When Al2SeS (Pmn21) (+1% uniaxial strain along [001], other dimensions held) is calculated with DFT (PBE) (remark: without LO-TO splitting), the highest zone-center phonon frequency is 454 cm⁻¹.
We ran MACE-MPA-0 (machine-learned potential) on 10H-ZnS (starting from P63mc structure 1) and found that its volume is 20.2 Å³ per atom. As measured, it has a volume of 19.76 Å³/atom (10-layer polytype, diffraction).
When ordered Ta0.5Nb0.5C (No. 187) ((0001) biaxial strain, ε = -2.4%) is calculated with DFT (PBE), the density of states within about 0.2 eV of the Fermi level is 0.769 states/eV per atom, the mean Fermi velocity is 3.570 10⁵ m/s, the energy relative to the unstrained cell is 26.68 meV/atom and the mean in-plane stress, positive in tension is -15.73 GPa.
We ran PBE+D3(BJ) on SbGaSe2Te (No. 6) (under uniaxial strain of +1.5% in the [100] direction) and found that its longest distance from Ga to its first shell of neighbours is 3.126 Å and its mean transverse strain is -0.439 %.
We ran DFT (LDA) on Pt3NbS6Se2 (No. 10) (at 2 GPa) (remark: doubtful) and found that its density of states within about 0.4 eV of the Fermi level is 0.374 states/eV per atom.
When Cd2PbTe3 (No. 156) is calculated with PBE+D3, the mean electron effective mass is 0.20 electron masses.
We ran DFT (PBE) on TaKO3 (No. 221) (under uniaxial strain of -3% in the [111] direction) and found that its mean electronic relative permittivity is 5.487, its long-wavelength refractive index (mean over directions) is 2.342 and its birefringence (extraordinary less ordinary index) is -0.032. When unstrained TaKO3 (Pm-3m) is measured, the electronic permittivity is 4.592. When unstrained TaKO3 (cubic perovskite, Pm-3m) is measured, the refractive index is 2.24 (single crystal, paraelectric phase).
We ran DFT (PBE) on ZrPbO2Se (No. 99) ((100) biaxial strain, ε = -2%) (remark: doubtful) and found that its mean electron effective mass is 0.67 electron masses.
We ran MACE-MPA-0 (machine-learned potential) on Au2LiPt (No. 10) (remark: without LO-TO splitting) and found that its highest zone-center phonon frequency is 312 cm⁻¹.
When Li3Sb (P4/mmm) is calculated with DFT (PBEsol), the density is 3.303 g/cm³, the mean distance to the nearest neighbour is 2.930 Å, the lattice constant a is 4.144 Å, the lattice constant c is 4.175 Å and the mean distance from the Li site to its 12 nearest neighbours is 2.937 Å. As measured, Li3Sb (phase not stated) has a density of 3.2 g/cm³ (290 K).
When Ti2ScRbO6 (No. 121) is calculated with DFT (r2SCAN), the lattice constant a is 5.380 Å, the lattice constant c is 7.853 Å, the density is 4.707 g/cm³, the mean distance to the nearest neighbour is 2.066 Å, the shortest distance from O to its first shell of neighbours is 1.963 Å and the longest distance from O to its first shell of neighbours is 2.158 Å.
We ran GW (G₀W₀@PBE) on ordered Al0.5In0.5GaS3 (No. 146) (under +5.4% shear between [0001] and [1-100]) and found that its computed smallest direct gap is 1.985 eV.
We ran AM05 on SnO2 (No. 180) and found that its volume is 22.8 Å³ per atom. In the lab, SnO2 (P42/mnm) shows a volume of 11.92 Å³/atom (diffraction).
We ran DFT (r2SCAN) on MnBiO2F2 (No. 15) and found that its computed gap between filled and empty bands at the mesh's k-points, which can be wider than the band gap (0 if under 0.1 eV) is 1.03 eV.
We ran PET-OMat-S (machine-learned potential) on willemite-II Si3N4 and found that its volume is 9.8 Å³ per atom. Measurements on Si3N4 (P63/m) find a volume of 10.40 Å³/atom (295 K, diffraction).
When Hf2SnPbO6 (No. 123) is calculated with DFT (PBE) (remark: doubtful), the hole mass (harmonic mean over directions) is 0.458 m_e.